Calculated properties

Task: estimate the r2SCAN meta-GGA result for Pb2Mg2SSe3 (No. 156).
Answer: volume per atom 31 Å³/atom

Task: estimate the PET-OMat-S (machine-learned potential) result for CuKTe (No. 187).
Answer: volume per atom 30 Å³/atom
As measured, CuKTe (P63/mmc) has a volume of 28.57 Å³/atom (diffraction).

Q: What does HSE06 hybrid DFT give for MgScZr (P3m1)?
A: The volume per atom is 24 Å³/atom.

Q: What does DFT (PBEsol) give for InSeO3F (P21/m)?
A: The volume per atom is 15 Å³/atom.

Task: estimate the MACE-MPA-0 (machine-learned potential) result for MgAl2O4 (Cmcm) (-0.5% uniaxial strain along [001]).
Answer: volume per atom 9 Å³/atom
As measured, unstrained MgAl2O4 (Fd-3m) has a volume of 9.45 Å³/atom (diffraction).

Task: estimate the r2SCAN meta-GGA result for AlZn2Rh (No. 119).
Answer: volume per atom 14 Å³/atom

Q: What does DFT (PBEsol) give for Al2Ga5PAs6 (No. 160)?
A: The volume per atom is 22 Å³/atom.

Task: estimate the PET-OMat-S (machine-learned potential) result for InTl2CsCl6 (No. 146).
Answer: volume per atom 37 Å³/atom

Q: What does PET-OMat-S (machine-learned potential) give for Y2PdNiAl4 (Amm2)?
A: The volume per atom is 19 Å³/atom.

Task: estimate the DFT (PBEsol) result for L12 Ni3Fe (Pm-3m).
Answer: volume per atom 11 Å³/atom
Measurements on it find a volume of 11.14 Å³/atom (diffraction).

Task: estimate the SG4 result for BiSrRb (No. 129).
Answer: volume per atom 47 Å³/atom

Task: estimate the r2SCAN meta-GGA result for Mo2IrNi (Pmm2).
Answer: volume per atom 14 Å³/atom

Task: estimate the HSE06 hybrid DFT result for CuIr3 (Cmmm).
Answer: volume per atom 14 Å³/atom

Q: What does r2SCAN+D3(BJ) give for TiMoS4 (Pm)?
A: The volume per atom is 18 Å³/atom.

Task: estimate the r2SCAN+D3(BJ) result for ZrSe2 (No. 166).
Answer: volume per atom 26 Å³/atom

Q: What does TM give for Mn7Co (No. 225) (remark: doubtful)?
A: The volume per atom is 10 Å³/atom.

Q: What does DFT (PBEsol) give for ZnAgRhY (No. 216)?
A: The volume per atom is 18 Å³/atom.

Task: estimate the PET-MAD-S 1.6 (machine-learned potential) result for BaAsF (No. 63) (+1% biaxial strain in the (001) plane).
Answer: volume per atom 24 Å³/atom

Task: estimate the PET-OMat-S (machine-learned potential) result for TiNbPtAl5 (Pmm2).
Answer: volume per atom 16 Å³/atom

Task: estimate the DFT (PBEsol) result for 9R-ZnS (No. 160).
Answer: volume per atom 19 Å³/atom
As measured, ZnS (P63mc) has a volume of 19.81 Å³/atom (diffraction).

Task: estimate the PET-OMat-S (machine-learned potential) result for CrZrHf2N2 (No. 38).
Answer: volume per atom 14 Å³/atom

Task: estimate the DFT-LDA result for RbCuAg2TeSe (Cm).
Answer: volume per atom 29 Å³/atom

Task: estimate the MACE-MPA-0 (machine-learned potential) result for Au5GeSb (No. 123).
Answer: volume per atom 20 Å³/atom

Task: estimate the r2SCAN+SOC result for SrZrAg2Zn2 (P-3m1).
Answer: volume per atom 22 Å³/atom